formula	symmetry	case	functional	remark	result	expt.
tetragonal Ta₂MnFeRu₄	I4/mmm	-	PBEsol+SOC	-	calculated electronic band gap 0.00 eV	-
Ga4AlAs3Sb2	R3m	+2.4% biaxial strain in the (10-10) plane	rev-vdW-DF2	-	calculated electronic band gap 0.00 eV	-
Mg4GeSe3S2	Cm	-	HISS	-	calculated electronic band gap 1.68 eV	-
L12 Pt3In	Pm-3m	+3.6% uniaxial strain along [001]	PET-OMat-S (machine-learned potential)	-	lowest zone-center optical phonon frequency (negative if imaginary) 86.12 cm⁻¹	-
orthorhombic BaSrAl₄S₄Se₄	C222	at 4 GPa	PBEsol+D3	-	mean atomic volume 22.9 Å³ per atom	-
orthorhombic LaAuZn₂In	F222	-	DFT-r2SCAN	-	DOS within ~0.4 eV of E_F 0.592 states/eV per atom	-
tetragonal Rh₃Cu₂In	P4/mmm	on the lattice of Rh3Zn2In	DFT (LDA)	-	DOS within ~0.2 eV of E_F 1.286 states/eV per atom; spin polarization P close to the Fermi level -20.75 %; maximum spin magnetic moment on a single atom 0.603 Bohr magnetons	-
hexagonal ScPtZn	P-62m	-	DFT-HSE06	-	calculated electronic band gap 0.00 eV	-
orthorhombic YRuIr	Imma	-	DFT-HSE06	without LO-TO splitting	maximum zone-center phonon frequency (no LO-TO splitting) 231 cm⁻¹	-
rhombohedral MgCdC₂N₄	R-3m	1 + 1 superlattice	DFT-r2SCAN	-	CBM effective mass 0.88 m₀	-
rhombohedral Cd₄SnSe₃Te₂	R3m	on the lattice of Pb4SnSe3Te2	PET-OMAD-S (machine-learned potential)	doubtful: a control may not isolate what it is meant to, or may not be quite as described; without LO-TO splitting	maximum zone-center phonon frequency (no LO-TO splitting) 142 cm⁻¹	-
orthorhombic tungsten(V) oxytrichloride	Cmcm	-	r²SCAN+rVV10	-	ΔE_f -1.32 eV atom⁻¹	WOCl3 (phase not stated): formation enthalpy -694.1 kJ/mol (single crystal)
tetragonal Al₃P₂As	I-4m2	-0.5% biaxial strain in the (110) plane	DFT (LDA)	-	elastic strain energy 0.420 meV/atom; direction-averaged in-plane stress σ_ip (positive for tension) -0.628 GPa	-
B2 PdIn	-	-0.8% uniaxial strain along [110]	DFT-HSE06	-	lowest zone-center optical phonon frequency (negative if imaginary) 135.8 cm⁻¹	-
orthorhombic FrAgO₂	Cmcm	-	DFT-HSE06	-	calculated electronic band gap 2.69 eV	-
tetragonal Co₂ZrGe₂	I4/mmm	-1.6% biaxial strain in the (110) plane	HSE03	-	mean atomic volume 13.9 Å³ per atom	-
monoclinic elemental silicon	P2₁/m	at 8 GPa	DFT-HSE06	-	calculated lowest direct bandgap 0.733 eV	Si (phase not stated) at ambient pressure: smallest direct gap 3.4 eV (4 K)
tetragonal ZrAu₅Sb	P4/mmm	-	DFT-HSE06	-	DOS within ~0.2 eV of E_F 0.431 states/eV per atom; shear modulus (VRH average) 20.83 GPa; Young's modulus E in the Hill approximation 58.63 GPa; elastic stiffness constant C11 117.0 GPa; elastic stiffness constant C12 96.21 GPa; elastic stiffness constant C13 95.98 GPa	-
orthorhombic Hf₄N₄AtBr₃	Fmm2	-	LAK	doubtful: it includes the strain energy of another functional's geometry	HfNAt–HfNBr mixing energy (Pmmn endmembers as reference) -2.097 meV/atom	-
rhombohedral Si₂GeSn	R3m	-	DFT-HSE06	-	calculated lowest direct bandgap 0.556 eV	-
tetragonal YMn₂Ga₂	I4/mmm	-	DFT-r2SCAN	not the ground state	DOS within ~0.2 eV of E_F 0.596 states/eV per atom; spin polarization P close to the Fermi level -6.15 %; maximum spin magnetic moment on a single atom 3.871 Bohr magnetons	-
Sn5Ge2Si3	R3m	-	DFT-PBEsol	-	a 4.240 angstrom; unit-cell edge length c 53.17 angstrom; density 4.954 g/cm³; average nearest-neighbor distance 2.573 angstrom; shortest Ge–neighbor distance in the first coordination shell 2.554 angstrom; distance from germanium to the furthest atom in its first coordination sphere 2.659 angstrom	-
GeO2	Ima2	+1% uniaxial strain along [100]	PET-OMat-S (machine-learned potential)	-	mean atomic volume 19.9 Å³ per atom	unstrained GeO2 (P42/mnm): volume 9.23 Å³/atom (diffraction)
SrPt3Cu2	P6/mmm	-	DFT-PBEsol	-	K_0 155 GPa	-